First-principles data

B33 HfNi in Cmcm, (010) surface, 4.9 Å film / DFT (PBEsol) / E_vac − E_F 3.8 eV
PbCdTe2 in P63mc, sheet, 1 layer / rVV10 (remark: doubtful) / E_vac − E_F 3.1 eV
WMoSi4, (100) film, about 8 Å thick ({001} on the underlying tetragonal axes), with Ge for the outermost Si / DFT (PBEsol) / E_vac − E_F 4.5 eV
PdPtSi2(010) slab in Pmc21, #26, t_film = 18.0 Å / DFT (PBEsol) / E_vac − E_F 4.8 eV
Ni2Pt2Co(010) slab in Imm2, #44, t_film = 7.2 Å / DFT (PBEsol) / E_vac − E_F 5.3 eV
GeSb2Se4 in R3m, #160, 2D form, 2 monolayers / r2SCAN+rVV10 (remark: doubtful) / E_vac − E_F 4.6 eV
Ta2HfC3(001) slab in I4/mmm, #139, t_film = 6.7 Å / rev-vdW-DF2 / E_vac − E_F 3.7 eV
SnCdAs2(11-20) slab in R-3m, #166, t_film = 8.0 Å / r2SCAN meta-GGA / E_vac − E_F 4.8 eV
Ca2N in R-3m, (11-20) surface, 3.6 Å film / DFT-LDA / E_vac − E_F 2.2 eV; vs experiment: Ca2N (R-3m): work function 3.5 eV (photoemission)
cubic ZrN(001) slab, t_film = 4.6 Å / DFT (PBEsol) / E_vac − E_F 2.6 eV; vs experiment: ZrN (Fm-3m): work function 3.9 eV
C in Fmmm, sheet, 2 layers / DFT-LDA / E_vac − E_F 4.5 eV; vs experiment: C (graphene, P63/mmc): work function 4.5 eV (monolayer, UPS)
CoNiSi4 in P4/mmm, (101) surface, 6.2 Å film / DFT-LDA / E_vac − E_F 5.1 eV
CuAl, film with its surfaces parallel to the (100) planes, ~9 Å thick, outermost Al replaced by Ti / DFT (PBE) / E_vac − E_F 3.3 eV
ZrVP in Pnma, (001) surface, 15.6 Å film / r2SCAN meta-GGA / E_vac − E_F 3.8 eV
V2FePd in P4/mmm, (110) surface, 7.6 Å film / DFT (PBEsol) (remark: doubtful) / E_vac − E_F 4.6 eV
NiY, film with its surfaces parallel to the (001) planes, film thickness ~11 Å / PW91 / E_vac − E_F 2.5 eV